Computed values

At the PBE level, CuAu-type InGaAs2 (+1.5% biaxial strain in the (001) plane) shows a strain normal to the (001) plane of -1.438 %. At the PBE level, rhombohedral MgCdS2 in R3m, rhombohedral (+1.5% biaxial strain in the (10-10) plane) shows an energy relative to the unstrained cell of 2.846 meV/atom and a mean in-plane stress, positive in tension of 1.195 GPa. At the PBE0 level, SrBaHf2O6 in Fm-3m shows a calculated band gap of 5.99 eV. At the PW91 level, beta-Sn in I41/amd, tetragonal (-1% biaxial strain in the (001) plane) shows a lowest optical phonon at the zone centre (negative if imaginary) of 50.75 cm⁻¹. According to PBE, orthorhombic ZrTa2TiSi4 in Pmm2, orthorhombic has a lattice constant a of 3.641 Å, a lattice constant b of 7.631 Å, a lattice constant c of 4.666 Å, a density of 7.856 g/cm³, a mean distance to the nearest neighbour of 2.634 Å and a shortest distance from Zr to its first shell of neighbours of 2.676 Å. In the lab, unstrained C (diamond, Fd-3m) shows a highest zone-centre phonon of 1332 cm⁻¹ (single crystal, Raman). According to LDA, C in R-3m (+1% uniaxial strain along [11-20]) (remark: without LO-TO splitting) has a top optical phonon of 1623 cm-1. At the PBE level, tetragonal SrPbSn2O6 in P4/mmm, tetragonal shows an energy of formation of -1.73 eV/atom. According to LDA, monoclinic Cd5Hg3Te8 in Pm, monoclinic has a volume of 33.3 Å³/atom. According to PBE, InBAl2N4 in Pm has a volume of 10.6 Å³/atom. At the PBE level, cubic Cs2YAgF6 in Fm-3m, cubic (+3% biaxial strain in the (110) plane) shows a density of 4.506 g/cm³, a mean distance to the nearest neighbour of 2.429 Å, a shortest distance from Ag to its first shell of neighbours of 2.501 Å, a longest distance from Ag to its first shell of neighbours of 2.644 Å and a strain normal to the (110) plane of -3.208 %. At the PBEsol level, monoclinic TiTaAl2 in C2/m, monoclinic (-0.75% uniaxial strain along [010]) shows a density of states within about 0.4 eV of the Fermi level of 0.633 states/eV per atom. According to PBEsol, MoGa4 in Immm (at 2 GPa) has a volume of 16.6 Å³/atom. According to PBEsol, orthorhombic Sn2GeSiO8 in Cmmm, orthorhombic (-0.75% uniaxial strain along [010]) has a lattice constant a of 6.357 Å, a lattice constant b of 6.443 Å, a lattice constant c of 6.033 Å, a density of 6.264 g/cm³, a mean distance to the nearest neighbour of 1.863 Å and a shortest distance from Sn to its first shell of neighbours of 2.028 Å. According to MACE-MPA-0 (machine-learned potential), hexagonal W2CGe in P63/mmc, hexagonal has an elastic constant C44 of 87.17 GPa, a Poisson's ratio (Hill average) of 0.339, a longitudinal speed of sound in a polycrystal of 4.824 km/s, a transverse speed of sound in a polycrystal of 2.382 km/s and an elastic Debye temperature of 338.7 K. According to PBE, trigonal MgZnSSe in P3m1, trigonal has a calculated smallest direct gap of 1.652 eV. In the lab, BeTe (F-43m) shows a smallest direct gap of 4.2 eV. According to HSE06, cubic BeTe in F-43m, cubic has a calculated smallest direct gap of 4.472 eV. According to PBE, Pt3Pd5Ge8 in Pm (+0.5% biaxial strain in the (100) plane) has a longest distance from Pd to its first shell of neighbours of 3.044 Å and a strain normal to the (100) plane of -0.556 %. According to PBE, γ-TiCu in P4/nmm has a density of states within about 0.2 eV of the Fermi level of 0.617 states/eV per atom, a mean Fermi velocity of 3.643 10⁵ m/s and an energy relative to the CuPt type structure of -247.1 meV/atom. At the GFN1-xTB (tight binding) level, tetragonal Al5P2As2Sb in I-4m2, tetragonal shows an elastic constant C11 of 118.7 GPa, an elastic constant C12 of 33.95 GPa, an elastic constant C13 of 55.78 GPa, an elastic constant C33 of 94.05 GPa and an elastic constant C44 of -63.46 GPa. In experiments on RuAl (Pm-3m), the shear modulus is 106 GPa (polycrystal, experimental column of Table 8) and the Young's modulus is 267 GPa. At the PBEsol level, B2 RuAl in Pm-3m, cubic shows a density of states within about 0.2 eV of the Fermi level of 0.790 states/eV per atom, a mean Fermi velocity of 5.596 10⁵ m/s, a shear modulus (Hill average) of 115.7 GPa, a Young's modulus (Hill average) of 295.5 GPa, an elastic constant C11 of 340.6 GPa and an elastic constant C12 of 160.6 GPa. At the HSE06@PBE level, tetragonal LaLuAl2O6 in I-42m, tetragonal shows a calculated smallest direct gap of 5.583 eV. According to PBEsol, rhombohedral Na3Fe3NiO8 in R-3m, rhombohedral (remark: doubtful) has a lattice constant a of 5.694 Å, a lattice constant c of 15.91 Å, a density of 4.719 g/cm³, a mean distance to the nearest neighbour of 1.993 Å, a shortest distance from Fe to its first shell of neighbours of 1.906 Å and a longest distance from Fe to its first shell of neighbours of 1.936 Å. According to MACE-MPA-0 (machine-learned potential), CuCo4Ni3 in P-4m2 has an energy of formation of 0.04 eV/atom. In the lab, MgFe2O4 (spinel, Fd-3m) shows an ordered moment of 3.89 μB (for Fe, Fe3+ on tetrahedral A site, 14 mol% Mg on A sites, neutron diffraction). At the PBEsol level, tetragonal MgFe2O4 in I41/amd, tetragonal (+2.4% biaxial strain in the (100) plane, other dimensions held) shows a largest spin moment on one atom of 3.760 μB and a mean in-plane stress, positive in tension of 7.999 GPa.